{"formula": "LiMn3O4", "sg": "Immm, #71", "xc": "r²SCAN", "theoretical band-gap energy [eV]": 0.00}
{"formula": "LiCaAs", "sg": "Pnma", "xc": "HSE", "theoretical band-gap energy [eV]": 1.83}
{"formula": "NaBO2 (sodium metaborate)", "sg": "R-3c, #167", "xc": "HSE", "theoretical band-gap energy [eV]": 4.84}
{"formula": "Cs2BaEuCl6", "sg": "P21/c", "xc": "GGA-PBE", "theoretical band-gap energy [eV]": 0.89}
{"formula": "Si3B4O12", "sg": "R3", "xc": "GGA-PBE", "theoretical band-gap energy [eV]": 6.18}
{"formula": "AuIn2", "sg": "Fmm2, #42", "xc": "r²SCAN", "theoretical band-gap energy [eV]": 0.00, "observed": "AuIn2 (Fm-3m): band gap 0 eV (a metal, no gap)"}
{"formula": "rhombohedral BiAlO3", "sg": "R3c", "xc": "HSE", "theoretical band-gap energy [eV]": 4.08}
{"formula": "Rb2SnI6", "sg": "P4/mnc", "xc": "HSE", "theoretical band-gap energy [eV]": 1.36}
{"formula": "KCuMn2F6", "sg": "R32", "xc": "HSE", "theoretical band-gap energy [eV]": 3.21}
{"formula": "KAuSe2", "sg": "P2/m, #10", "xc": "HSE", "theoretical band-gap energy [eV]": 0.54}
{"formula": "Tl4HgSeS2", "sg": "C2/m, #12", "xc": "HSE", "theoretical band-gap energy [eV]": 0.13}
{"formula": "YCuZn2Te4", "sg": "R3m, #160", "xc": "r²SCAN", "theoretical band-gap energy [eV]": 0.75}
{"formula": "LiTiO2", "sg": "I4_1/amd, #141", "xc": "HSE", "theoretical band-gap energy [eV]": 0.85}
{"formula": "BaBi3O5Cl", "sg": "Cm, #8", "xc": "HSE", "theoretical band-gap energy [eV]": 1.93}
{"formula": "K2PoTe2", "sg": "Cmce, #64", "xc": "HSE", "theoretical band-gap energy [eV]": 0.96}
{"formula": "sulvanite Cu3NbS4", "sg": "P-43m", "xc": "HSEsol", "theoretical band-gap energy [eV]": 2.65}
{"formula": "CsAu3Se2", "sg": "P-3m1, #164", "xc": "HSE", "theoretical band-gap energy [eV]": 2.45}
{"formula": "vacancy-ordered double perovskite caesium hexachloroplatinate", "xc": "r²SCAN", "theoretical band-gap energy [eV]": 2.29, "observed": "optical gap 2.16 eV (powder)"}
{"formula": "BeB2C2", "sg": "Pm, #6", "xc": "HSE", "theoretical band-gap energy [eV]": 2.35}
{"formula": "Sr2HgF6", "sg": "Immm, #71", "xc": "HSE", "theoretical band-gap energy [eV]": 5.04}
{"formula": "Th2SiTe2", "sg": "R-3m, #166", "xc": "HSE", "theoretical band-gap energy [eV]": 0.15}
{"formula": "Cs4ICl3", "sg": "P4/mmm, #123", "xc": "DD-RSH-CAM with spin-orbit coupling", "theoretical band-gap energy [eV]": 6.10}
{"formula": "CaLaAs", "sg": "I4/mmm, #139", "xc": "HSE", "theoretical band-gap energy [eV]": 0.00}
{"formula": "Li3Cr5Te8", "sg": "P-3m1", "xc": "GGA-PBE", "theoretical band-gap energy [eV]": 0.00}
{"formula": "SrBiCuS3", "sg": "P4/nmm, #129", "xc": "HSE", "theoretical band-gap energy [eV]": 0.46}
{"formula": "Cu2ZnTcO6", "sg": "P-1", "xc": "r²SCAN", "theoretical band-gap energy [eV]": 0.30}
{"formula": "LaPt3Si", "sg": "P4mm, #99", "xc": "r²SCAN", "theoretical band-gap energy [eV]": 0.00, "observed": "band gap 0 eV (a metal, no gap)"}
{"formula": "BeW2O7", "sg": "R3, #146", "xc": "r²SCAN", "theoretical band-gap energy [eV]": 4.21}
{"formula": "Cd3Te2Cl2", "sg": "I2_13, #199", "xc": "r2SCAN+rVV10", "theoretical band-gap energy [eV]": 2.15}
{"formula": "KMg2Zn2As3", "sg": "R-3m", "xc": "HSE", "theoretical band-gap energy [eV]": 1.48}
{"formula": "Tl2S3 (thallic sulfide)", "sg": "Cmc2_1, #36", "xc": "HSE", "theoretical band-gap energy [eV]": 1.27}
{"formula": "cubic double perovskite Sr2AlSbO6", "xc": "GGA-PBE", "theoretical band-gap energy [eV]": 1.93}